Crystal  Space group  System  Theory  Remark  Result  measured
Zr<sub>4</sub>CoNi  I422  -  r2SCAN  -  bulk modulus K 122 GPa  -
Pt<sub>7</sub>Ag  Fm-3m  -  MACE-MPA-0 (machine-learned potential)  -  Hill-averaged shear modulus G<sub>H</sub> 58.99 GPa; Young's modulus (Voigt–Reuss–Hill average) 162.8 GPa; second-order elastic constant C<sub>11</sub> 277.2 GPa; second-order elastic constant C<sub>12</sub> 201.2 GPa; second-order elastic constant C<sub>44</sub> 79.17 GPa; polycrystalline Poisson's ratio ν (Hill average) 0.380  -
CaSnS<sub>3</sub>  Pm-3m  12 GPa  r2SCAN+SOC  -  electronic density of states near the Fermi level (within about 0.2 eV) 0.299 states/eV per atom  -
monoclinic ferrocene (C<sub>10</sub>H<sub>10</sub>Fe)  -  -  HSE06+D3(BJ)  without LO-TO splitting  ω<sub>max</sub>(Γ) 3278 cm-1  highest zone-centre phonon = 3101 cm⁻¹ (single crystal, 295 K, ATR-FTIR)